WMoSe4 (P-6m2), -0.75% uniaxial strain along [0001] by PBE+D3(BJ) -> wavenumber of the lowest-lying optical phonon at the Brillouin zone centre (negative if imaginary) 30.01 cm⁻¹
HfTa₂MoC₄ (No. 160) by LAK -> computed electronic band gap 0.00 eV
rhombohedral potassium niobium oxide (No. 160), relaxed from R3c by GGA-PBE -> mass density 4.459 g/cc, mean NN distance 2.071 Å, a 5.735 Å, c 7.061 Å, shortest interatomic distance involving Nb 1.893 Å; vs lab value: KNbO3 (Amm2): density 4.64 g/cm³ (298 K)
SbBr3 (C2/m), -2.4% uniaxial strain along [100] by PBEsol+D3(BJ) -> computed electronic band gap 1.97 eV
Sr₂HfTiO₆ (No. 123) by revPBE (remark: doubtful: it includes the strain energy of another functional's geometry) -> E_form -3.03 eV per atom
ZrMoCN (P-3m1) by r²SCAN (remark: doubtful: it includes the strain energy of another functional's geometry) -> E_form -0.53 eV per atom
B2 ErZn (Pm-3m), +2% uniaxial strain along [110], other dimensions held by GGA-PBE -> net magnetization 1.19 μB/atom
TaTi2C3 (Immm) by SCAN -> DOS within ~0.2 eV of E_F 0.250 states/eV per atom
MoGeSi (No. 123), +1.5% (001) biaxial strain by MACE-MPA-0 (machine-learned potential) -> volume per atom 14.9 Å^3/atom
WMoTe₄, free-standing 2D crystal by PW91 -> ionisation energy 4.88 eV
Hg₂ZnS₂Se (No. 119) by PET-OMAD-S (machine-learned potential) -> single-crystal elastic constant C44 21.11 GPa
HgSbO₂ (No. 166) by SevenNet-0 (machine-learned potential) (remark: doubtful: it relaxed to a cell whose proportions differ from the given one's by over 8%) -> B_0 16 GPa
ScGaAl4N6 (Cm) by GGA-PBEsol -> volume per atom 11.2 Å^3/atom
natroxalate (NaCO₂), ε_[010] = -0.5%, uniaxial by GGA-PBEsol -> ΔE vs. the undeformed cell 0.083 meV atom⁻¹, uniaxial stress (+ tensile, − compressive) -0.390 GPa
In2AlSb3 (I-4m2), +0.5% biaxial strain in the (001) plane by HSE06@PBE -> computed lowest direct band-gap energy E_dir 0.746 eV
InGa₃O₆ (No. 146), ε_[0001] = +1.2%, uniaxial by GFN1-xTB (tight binding) -> wavenumber of the lowest-lying optical phonon at the Brillouin zone centre (negative if imaginary) 79.44 cm⁻¹
ReMoO₆ (No. 129), -4.5% (001) biaxial strain by GGA-PBEsol -> DOS within ~0.4 eV of E_F 0.175 states/eV per atom
Mg₂CuCd (No. 225) by GGA-PBEsol -> single-crystal elastic constant C44 51.56 GPa, Poisson's ratio (Voigt–Reuss–Hill average) 0.333
Nb₄C₃Hf (No. 194), -3% (0001) biaxial strain by RPBE -> computed electronic band gap 0.00 eV
B-Ta2O5 (C2/c), +2.4% biaxial strain in the (001) plane by r²SCAN -> volume per atom 12.4 Å^3/atom; vs lab value: unstrained Ta2O5 (Pmmm): volume 12.73 Å³/atom (diffraction)
Ag2Bi (R-3m) by GGA-PBEsol -> volume per atom 21.5 Å^3/atom
β-silver(I) telluride, -1.5% (010) biaxial strain by r²SCAN -> ΔE vs. the undeformed cell 3.330 meV atom⁻¹, mean in-plane stress σ_∥ (positive = tensile) -1.564 GPa
TbFe4Sb12 (Im-3) by GGA-PBE -> E_form -0.17 eV per atom
Pb₂TiSnO₆ (No. 25), (001) in-plane biaxial strain of +1%, no out-of-plane cell relaxation by SevenNet-0 (machine-learned potential) -> ΔE vs. the undeformed cell 2.499 meV atom⁻¹, mean in-plane stress σ_∥ (positive = tensile) 2.831 GPa